Simulation summary

monoclinic ordered In0.125Al0.875P0.5As0.5 in Pm, #6, Si_P defect (site 2 of 4), 1 in 16; HSE; calculated largest energy gap near the Fermi level 2.122 eV; calculated electronic gap between occupied and empty levels 0.000 eV
2H-molybdenum ditelluride in P63/mmc, #194; rVV10; calculated largest energy gap near the Fermi level 0.684 eV; calculated electronic gap between occupied and empty levels 0.684 eV [expt.: band gap = 1.0 eV (single crystal, resistivity versus temperature)]
rhombohedral Ge3Si4 in R-3m, #166; HSE; calculated largest energy gap near the Fermi level 0.980 eV; calculated electronic gap between occupied and empty levels 0.980 eV
triclinic Pb5CdSe3Te3 in P1, #1; HISS+SOC; calculated largest energy gap near the Fermi level 0.486 eV; calculated electronic gap between occupied and empty levels 0.486 eV
trigonal Sn3S4Se2 in P3m1, #156; rVV10; calculated largest energy gap near the Fermi level 0.651 eV; calculated electronic gap between occupied and empty levels 0.651 eV
NaAg2BiBr6 in R3, neutral H interstitial, 30-atom cell; r²SCAN; calculated largest energy gap near the Fermi level 2.427 eV; calculated electronic gap between occupied and empty levels 0.000 eV
HfTaS3Se, Fe_Ta defect in a sheet, 1 in 6; GGA-PBEsol; calculated largest energy gap near the Fermi level 0.304 eV; calculated electronic gap between occupied and empty levels 0.000 eV
rhombohedral TaS2H in R3m, #160, P_S defect (site 1 of 2), 1 in 14; DD-RSH-CAM; calculated largest energy gap near the Fermi level 1.681 eV; calculated electronic gap between occupied and empty levels 0.478 eV; net magnetic moment of the simulation cell (spin only) 0.999 Bohr magnetons; largest on-site spin moment 0.291 Bohr magnetons
K3Ir2O6 in R-3, neutral Ir vacancy (site 2 of 3), 44-atom cell; HSE; calculated largest energy gap near the Fermi level 1.202 eV; calculated electronic gap between occupied and empty levels 1.202 eV; net magnetic moment of the simulation cell (spin only) 3 Bohr magnetons
In2Ga3N5 in Imm2, Cd substituting for Ga (site 2 of 2), 1 in 9; HSE (remark: doubtful: the run may have ended in a false, metastable or unconverged electronic or spin state); calculated largest energy gap near the Fermi level 1.056 eV; calculated electronic gap between occupied and empty levels 0.000 eV; net magnetic moment of the simulation cell (spin only) 0.500 Bohr magnetons; largest on-site spin moment 0.152 Bohr magnetons [expt.: In2Ga3N5 (alloy, P63mc): band gap = 2.05 eV (film, optical transmission)]
GaAl3As4 in Cm, neutral Al-on-As antisite (site 1 of 8), 32-atom cell; r²SCAN+D4 (remark: doubtful); calculated largest energy gap near the Fermi level 0.571 eV [expt.: undoped Ga0.25Al0.75As (alloy, F-43m): band gap = 2.0 eV (300 K, indirect, Schottky barrier photoresponse)]
tetragonal ordered Cd0.25Hg0.75Te in P-4m2, #115, Zn_Hg defect (site 2 of 2), 1 in 12; PBEsol0; calculated largest energy gap near the Fermi level 0.784 eV; calculated electronic gap between occupied and empty levels 0.784 eV
orthorhombic LaSc2BiO6 in Pmm2, #25, V_O (q = 0) defect (next to 2 Bi and 2 Sc), 30-atom cell; DD-r²SCANH; calculated largest energy gap near the Fermi level 3.830 eV; calculated electronic gap between occupied and empty levels 3.830 eV
In4Ga2PAs5 in Pm, neutral As vacancy (site 3 of 5), 24-atom cell; MN15; calculated largest energy gap near the Fermi level 0.273 eV; calculated electronic gap between occupied and empty levels 0.000 eV
α-NiMoO4 in C2/m; HSE; calculated largest energy gap near the Fermi level 3.966 eV; calculated electronic gap between occupied and empty levels 3.966 eV; largest on-site spin moment 1.733 Bohr magnetons [expt.: band gap = 2.2 eV, ordered moment = 1.62 μB (for Ni, 1.5 K, neutron powder diffraction)]
orthorhombic K3HWOS4 in Pmn21, #31, Nb_W defect, 1 in 4; CAM-B3LYP (remark: doubtful); calculated largest energy gap near the Fermi level 3.400 eV
ordered Hf0.6Zr0.4Se2, Hf_Zr (q = 0) defect in a sheet, 30-atom cell; HSE; calculated largest energy gap near the Fermi level 1.090 eV; calculated electronic gap between occupied and empty levels 1.090 eV
NaCl-type tin monoselenide, B_Sn defect, 1 in 16; r²SCAN+SOC; calculated largest energy gap near the Fermi level 0.262 eV; calculated electronic gap between occupied and empty levels 0.000 eV [expt.: SnSe (Pnma): band gap = 0.92 eV (single crystal, grown by chemical vapour transport)]
orthorhombic Zr2TiGeO8 in C222, #21, Ti_i (q = 0) defect, 48-atom cell; HSE (remark: doubtful); calculated largest energy gap near the Fermi level 1.546 eV
vacancy-ordered double perovskite Rb2HfCl6 in Fm-3m, Sc substituting for Hf, 1 in 4; DD-PBE0; calculated largest energy gap near the Fermi level 5.244 eV; largest on-site spin moment 0.120 Bohr magnetons
Cs2PdS2 in Cmc21; HSE; calculated largest energy gap near the Fermi level 2.219 eV; calculated electronic gap between occupied and empty levels 2.219 eV
Rb2GeCl4Br2 in I4/mmm, neutral Cl vacancy, 36-atom cell; PBEsol0; calculated largest energy gap near the Fermi level 1.792 eV; calculated electronic gap between occupied and empty levels 1.312 eV; net magnetic moment of the simulation cell (spin only) 1 Bohr magnetons; largest on-site spin moment 0.212 Bohr magnetons
monoclinic MgHg2Te3 in Cm, #8, I_Te defect (next to 2 Hg and 2 Mg), 1 in 18; HSE; calculated largest energy gap near the Fermi level 1.061 eV; calculated electronic gap between occupied and empty levels 0.000 eV
orthorhombic ordered In0.375Ga0.25Al0.375As in P222, #16, Cd_In defect (site 2 of 3), 1 in 6; DD-PBE0 (remark: doubtful: the moment doesn't fit the electron count, so bands are partly filled on this k-mesh); calculated largest energy gap near the Fermi level 0.730 eV; calculated electronic gap between occupied and empty levels 0.000 eV; net magnetic moment of the simulation cell (spin only) 0.500 Bohr magnetons; largest on-site spin moment 0.055 Bohr magnetons
α-copper indium diselenide, Ni_Cu defect, 25% Ni; HSE; calculated largest energy gap near the Fermi level 0.584 eV; calculated electronic gap between occupied and empty levels 0.584 eV; net magnetic moment of the simulation cell (spin only) 1 Bohr magnetons; largest on-site spin moment 0.954 Bohr magnetons [expt.: undoped CuInSe2 (chalcopyrite, I-42d): band gap = 1.04 eV (300 K)]
rhombohedral Cd7S6Se in R3m, #160; HSE; calculated largest energy gap near the Fermi level 1.715 eV; calculated electronic gap between occupied and empty levels 1.715 eV
monoclinic ordered Cd0.875Hg0.125Se0.875Te0.125 in Cm, #8, H_i (q = 0) defect, 32-atom cell; r²SCAN+rVV10; calculated largest energy gap near the Fermi level 0.450 eV; calculated electronic gap between occupied and empty levels 0.000 eV
Zn4STe3 in P1, neutral Te vacancy (site 1 of 3), 32-atom cell; GGA-PBEsol; calculated largest energy gap near the Fermi level 1.043 eV; calculated electronic gap between occupied and empty levels 1.043 eV
wadsleyite (magnesium orthosilicate) in Imma, #74, Se_Si defect, 1 in 4; vdW-DF2; calculated largest energy gap near the Fermi level 3.783 eV; calculated electronic gap between occupied and empty levels 3.783 eV [expt.: undoped Mg2SiO4 (Pnma): optical gap = 8.4 eV (optical absorption and reflectivity)]
monoclinic Ga2AlAsSb2 in Pm, #6; r²SCAN; calculated largest energy gap near the Fermi level 0.352 eV; calculated electronic gap between occupied and empty levels 0.352 eV
triclinic Li3VOF5 in P1, #1, v_F (q = 0) defect (site 3 of 5), 30-atom cell; DD-RSH-CAM (remark: doubtful); calculated largest energy gap near the Fermi level 4.519 eV
Sr5As3H in P63/mcm; evGW0@PBEsol; calculated largest energy gap near the Fermi level 1.383 eV; calculated electronic gap between occupied and empty levels 1.383 eV